Computed values

crystal & space group & system & theory & remark & result & measured \\
\hline
(110) alpha-MoSi$_{2}$ surface & - & 9.0 Å thin film & DFT (LDA) & - & electronic density of states at the Fermi level N(E$_{F}$) 0.380 states/eV per atom & - \\
WMoS2Se2 & Cm & sheet, 1 layer & HSE06@PBE & - & calculated direct band gap 2.052 eV & WMoS2Se2 (alloy, P63/mmc): optical gap 1.74 eV (nanostructure, UV-Vis absorbance) \\
(010) RuTeSe surface & Pmn2$_{1}$, no. 31 & 18.5 Å thin film & DFT (PBE) & doubtful: it includes the strain energy of another functional's geometry & γ$_{surf}$ 0.97 J/m2 & - \\
Cd$_{3}$HgSe$_{4}$ & P$\bar{4}$3m, no. 215 & - & Stillinger-Weber (force field) & - & isotropic shear modulus μ (Hill approximation) 27.80 GPa; aggregate Young's modulus Y (VRH) 70.99 GPa; E$_{mix}$ (ref. HgSe and CdSe, both F$\bar{4}$3m) 0.082 meV/atom; Poisson's ratio (Hill) 0.277; longitudinal sound speed in the polycrystalline material 3.760 km/s; v$_{t}$ (polycrystal) 2.088 km/s & - \\
In$_{2}$GaP$_{2}$As & Imm2, no. 44 & - & DFT (PBE) & - & enthalpy of formation -0.26 eV per atom & - \\
tetragonal rutile SnO$_{2}$ & - & - & HSE06@PBE & - & calculated widest DOS gap near the Fermi level E$_{F}$ 2.349 eV; calculated electronic gap between occupied and empty levels 2.349 eV & band gap 3.6 eV (300 K, optical) \\
spinel CdAl$_{2}$O$_{4}$ & Fd$\bar{3}$m, no. 227 & - & DFT (LDA) & - & calculated energy band gap 2.54 eV & - \\
Ge$_{3}$Si$_{3}$N$_{8}$ & P$\bar{6}$, no. 174 & Al at the Ge position, x_Al = 16.7% & DFT (PBEsol) & doubtful: the moment doesn't fit the electron count, so bands are partly filled on this k-mesh & calculated widest DOS gap near the Fermi level E$_{F}$ 3.153 eV; calculated electronic gap between occupied and empty levels 0.000 eV & - \\
InTe & R3m, no. 160 & freestanding sheet, 1L & HSE06@PBE & - & conduction band minimum below the vacuum level 3.58 eV & - \\
diamond cubic Si & Fd-3m & neutral Li interstitial, 32-atom cell, from the pure elements & PW91 & doubtful: it includes the strain energy of another functional's geometry & E$_{form}$ 0.47 eV & - \\
CrFeB$_{8}$ & P2/m, no. 10 & - & PET-OMat-S (machine-learned potential) & - & average volume per atom 7.2 Å³/atom & - \\
(11$\bar{2}$0) SnCdTe$_{2}$ surface & R$\bar{3}$m, no. 166 & 4.4 Å thin film & PET-MAD-S 1.6 (machine-learned potential) & - & γ$_{surf}$ 0.14 J/m2 & - \\